Simulation summary

We ran DFT-HSE06 on Sr₄AcAsSe₄ (I4/mmm) and found that its computed least direct gap is 0.92 eV and its computed band gap with spin-orbit coupling is 0.68 eV.
When FrGaSiO₄ (Pna2₁) is calculated with r²SCANh, the computed least direct gap is 5.45 eV and the density is 5.30 g/cm³.
When Al₂H₄BC₂P₂O₈(PO₄) (P1̄) is calculated with DFT-HSE06, the computed least direct gap is 5.54 eV, the density is 2.17 g/cm³ and the energy above competing phases is 36 meV/atom.
We ran DFT-HSE06 on tungsten trioxide (P3̄m1) and found that its computed least direct gap is 3.66 eV. Experiment gives WO3 (P21/c) a smallest direct gap of 3.5 eV (direct optical gap, photoelectrochemical).
When CsBaCaH₃S (P4/nmm) is calculated with DFT-HSE06, the computed least direct gap is 3.77 eV and the computed band gap with spin-orbit coupling is 3.71 eV.
When Ta₂MoO₈ (Cmcm) is calculated with DFT-HSE06, the computed least direct gap is 2.52 eV and the computed band gap with spin-orbit coupling is 2.49 eV.
When Pa₄HfV₄Si₃O₂₈ (R3) is calculated with DFT-HSE06, the computed least direct gap is 4.53 eV.
When Bi2Te3 (P63mc) is calculated with DFT-HSE06, the computed least direct gap is 0.98 eV. As measured, Bi2Te3 (R-3m) has a smallest direct gap of 0.18 eV.
When Ta2O5 (Imma) is calculated with r²SCAN+rVV10, the computed least direct gap is 3.93 eV. In experiments on Ta2O5 (Amm2), the band gap is 4.0 eV (powder, diffuse reflectance).
We ran DFT-HSE06 on LiB₆C (Amm2) and found that its computed least direct gap is 2.45 eV.
When Ga₃P₆N₁₃ (R3m) is calculated with DFT-HSE06, the computed least direct gap is 4.88 eV and the computed band gap with spin-orbit coupling is 4.87 eV.
We ran DFT-HSE06 on LiSr2TaN3F (Pbca) and found that its computed least direct gap is 4.12 eV.